DFT results

## fluorite-type LaH2 (space group Fm-3m)
rev-vdW-DF2 results
density of states within about 0.2 eV of the Fermi energy: 0.292 states/eV per atom
mean magnitude of the group velocity on the Fermi surface: 5.498 10⁵ m/s

## hexagonal FeTaTe4 (space group P-6m2, no. 187)
rev-vdW-DF2 results
density of states within about 0.2 eV of the Fermi energy: 0.798 states/eV per atom
spin polarisation in the vicinity of the Fermi level: -18.30 %
largest local spin magnetic moment μ_spin: 1.783 Bohr magnetons

## monoclinic ordered In0.5Al0.5NO4 (space group C2, no. 5)
SCAN results
m_e*: 0.62 m_e

## rhombohedral In3Al4P3As4 (space group R3m, no. 160), at 3 GPa
GFN1-xTB (tight binding) results
V/N: 23 Å³/atom

## SnFeGe (space group Ima2), spins ferromagnetic
DFT (PBEsol) results
formation energy: 0.0 eV per atom

## α-gallium orthophosphate
r2SCAN meta-GGA results
remark: doubtful: it includes the strain energy of another functional's geometry
formation energy: -2.3 eV per atom
measured: formation enthalpy -1413 kJ/mol (trigonal)

## cubic SrRuO3 (space group Pm-3m)
DFT (PBE) results
total magnetic moment per atom: 0.4 Bohr magnetons per atom
measured: SrRuO3 (GdFeO3-type orthorhombic perovskite, Pnma): saturation moment per atom 0.32 μB (approximate)

## monoclinic indium(III) oxide (space group C2/m, no. 12), +2% (100) biaxial strain
r2SCAN meta-GGA results
maximum distance from In to its first-shell neighbors: 2.366 angstrom
ε_zz (z normal to the (100) plane): -1.760 %

## cubic CoNi3Cu8 (space group Pm-3m, no. 221), -3.6% (110) biaxial strain
EAM (force field) results
V/N: 14 Å³/atom

## trigonal Si6C5Ge (space group P3m1, no. 156)
rVV10 results
V/N: 13 Å³/atom

## monoclinic ordered In0.5Ga0.5AlO3 (space group Cm, no. 8)
MACE-MPA-0 (machine-learned potential) results
K_0: 109 GPa

## trigonal CoAl2 (space group P-3m1, no. 164), in the ferromagnetic phase
DFT (PBE) results
density of states within about 0.4 eV of the Fermi energy: 0.640 states/eV per atom
spin polarisation in the vicinity of the Fermi level: -16.98 %
largest local spin magnetic moment μ_spin: 0.602 Bohr magnetons

## Cd4SSe3 (space group P4/mmm)
r²SCAN+rVV10 results
V/N: 22 Å³/atom

## rhombohedral BiRuO3 (space group R3m, no. 160)
DFT (PBEsol) results
V/N: 13 Å³/atom

## orthorhombic yttrium tantalate (space group Cmmm, no. 65)
DFT-LDA results
hole eff. mass (directional harmonic avg.): 2.282 m_e

## trigonal ordered In0.5Ga0.25Al0.25N (space group P3m1, no. 156), ordered P3m1 structure with 10% unlike-atom pairs
PET-OMAD-S (machine-learned potential) results
relative energy vs. the P3m1 ordering with 20% heteroatomic pairs: -4.924 meV/atom

## trigonal TaMo3SeTe7 (space group P3m1, no. 156)
rev-vdW-DF2 results
calculated density: 7.965 g/cm^3
mean nearest-neighbor separation: 2.720 angstrom
unit cell dimension a: 3.541 angstrom
length of lattice vector c: 27.66 angstrom
mean Ta-site bond distance (CN = 6): 2.781 angstrom

## cubic dititanium carbide (space group Fd-3m, no. 227), +0.8% (110) biaxial strain
DFT (PBEsol) results
density of states within about 0.4 eV of the Fermi energy: 0.524 states/eV per atom
E(ε) − E(0): 1.576 meV/atom
mean in-plane stress σ_∥ (positive = tensile): 2.533 GPa

## palmierite-type Sr3P2O8, uniaxially strained by +1% along [11-20]
DFT (PBEsol) results
m_e*: 0.44 m_e

## Ba2RuNbO6 (space group P4/mmm)
MACE-MPA-0 (machine-learned potential) results
K_0: 155 GPa

## trigonal Mg2ZnO3 (space group P-3m1, no. 164), (0001)-plane biaxial strain: +2.4%, cell clamped out of plane
r2SCAN meta-GGA results
m_e*: 0.32 m_e

## orthorhombic GaAl2N3 (space group C222, no. 21), +3% (100) biaxial strain
PBE0@PBE results
computed band gap: 4.8 eV
measured: GaAl2N3 (alloy, P63mc): band gap 4.87 eV (film, optical transmittance and reflectance)

## rhombohedral LiCuO2 (space group R-3m, no. 166)
DFT (PBE) results
remark: not the ground state
total magnetic moment per atom: 0.5 Bohr magnetons per atom

## ScPb2TaO6 (space group Amm2), -1% biaxial strain in the (001) plane
DFT (PBE) results
E(ε) − E(0): 2.232 meV/atom
mean in-plane stress σ_∥ (positive = tensile): -2.550 GPa